First-principles data

Task: estimate the PET-OMAD-S (machine-learned potential) result for Ag₃Hg (Pm3̄m, No. 221) (remark: without LO-TO splitting).
Answer: highest optical phonon frequency at Γ 154 1/cm

Q: What does PET-OMat-S (machine-learned potential) give for Al₃NbPtRu₄Ti (Amm2, No. 38)?
A: The frequency of the lowest Γ-point optical mode (negative values denote imaginary frequencies) is 85.43 1/cm.

Q: What does PBE+D3(BJ) give for TaSnS2Se2 (P3m1) (-0.8% biaxial strain in the (0001) plane)?
A: The strain along the (0001) plane normal is 0.447 %.

Q: What does PET-OMat-S (machine-learned potential) give for ordered W₀.₅Mo₀.₅Co₃ (P6̄m2, No. 187)?
A: The elastic stiffness c44 is 115.9 GPa.

Task: estimate the DFT (LDA) result for ordered Mg₀.₅Zn₀.₅O (Cm, No. 8) (+1.5% axial strain in the [100] direction).
Answer: calculated minimum direct band gap 1.794 eV
As measured, Mg0.5Zn0.5O (alloy, P63mc) has a band gap of 4.5 eV (film).

Q: What does DFT-PBE give for Mg₅O₇Zn₂ (I4/mmm, No. 139)?
A: The average volume per atom is 9.8 Å3/atom.

Q: What does DFT-PBEsol give for LiSe₈W₆ (R3̄, No. 148)?
A: The formation energy is -0.42 eV atom⁻¹.

Q: What does DFT-PBE give for FeMnNi₂P₂ (Pmn2₁, No. 31) (+2% axial strain in the [100] direction)?
A: The d_max from Mn to its first coordination shell is 2.394 Å and the average Poisson strain is -0.692 %.

Q: What does DFT-PBEsol give for LiNbO3-type MgO₃Si (-2.4% axial strain in the [11̄00] direction)?
A: The frequency of the lowest Γ-point optical mode (negative values denote imaginary frequencies) is 274.9 1/cm.

Q: What does DFT-PBEsol give for BaO₆SrTi₂ (Cm, No. 8)?
A: The smallest first-neighbour distance of barium is 2.754 Å and the d_max from Ba to its first coordination shell is 2.896 Å.

Task: estimate the DFT-PBEsol result for an ultrathin sheet of BrClCo (under an in-plane biaxial strain of +1.5%).
Answer: electron affinity (EA) 5.88 eV

Q: What does DFT-PBEsol give for η-AuSn4 (Ccce) (+1% biaxial strain in the (001) plane)?
A: The average DOS within approximately ±0.2 eV of the Fermi level is 0.448 states/eV per atom, the energy difference ΔE with respect to the unstrained lattice is 1.353 meV atom⁻¹ and the average in-plane normal stress (+ tensile, − compressive) is 0.918 GPa.

Task: estimate the DFT (LDA) result for CsCl-type CuZr (+3% biaxial strain parallel to (111), zero out-of-plane strain) (remark: doubtful).
Answer: average in-plane normal stress (+ tensile, − compressive) 8.469 GPa

Task: estimate the PET-MAD-S 1.6 (machine-learned potential) result for N₂ScY (P3m1, No. 156).
Answer: K0 164 GPa

Q: What does AM05 give for InN₆Sc₄Y (Cm, No. 8)?
A: The hole effective mass (harmonic mean over directions) is 0.403 m_e.

Q: What does DFT-PBEsol give for L11 CuNi (3 GPa)?
A: The average volume per atom is 10.6 Å3/atom.

Q: What does PET-OMat-S (machine-learned potential) give for IrGe (Pnma) (+1% biaxial strain in the (001) plane)?
A: The energy difference ΔE with respect to the unstrained lattice is 2.681 meV atom⁻¹ and the average in-plane normal stress (+ tensile, − compressive) is 2.652 GPa.

Q: What does DFT-PBEsol give for ordered Cd₀.₅Zn₀.₅Te (P3m1, No. 156) (-0.8% axial strain in the [11̄00] direction)?
A: The average volume per atom is 30.9 Å3/atom.

Q: What does rev-vdW-DF2 give for O₂PbSn (P4mm, No. 99) (remark: without LO-TO splitting)?
A: The highest optical phonon frequency at Γ is 425 1/cm.

Q: What does MACE-MPA-0 (machine-learned potential) give for ordered In₀.₅Ga₀.₅N (Cm, No. 8) (biaxially strained by -0.75% in the (010) plane)?
A: The energy difference ΔE with respect to the unstrained lattice is 1.249 meV atom⁻¹ and the average in-plane normal stress (+ tensile, − compressive) is -1.944 GPa.

Q: What does DFT-PBE give for RhSi (P21/c) (-1.5% biaxial strain in the (100) plane, other dimensions held)?
A: The average in-plane normal stress (+ tensile, − compressive) is -7.777 GPa.

Q: What does DFT-r2SCAN give for Cs₂F₆Ni (Fm3̄m, No. 225)?
A: The electron band mass is 5.39 m_e.

Q: What does PBE+D3(BJ) give for HfS₂Se₂Sn (P3m1, No. 156) (biaxially strained by -2.4% in the (0001) plane)?
A: The a is 3.615 Å, the cell parameter along the c axis is 12.03 Å, the density is 6.334 g/cm³, the average nearest-neighbor distance is 2.588 Å, the smallest first-neighbour distance of sulfur is 2.529 Å and the d_max from S to its first coordination shell is 2.570 Å.

Q: What does PET-MAD-S 1.6 (machine-learned potential) give for Hg6ZnS7 (I-4m2) (at 0.5 GPa)?
A: The average volume per atom is 24.9 Å3/atom.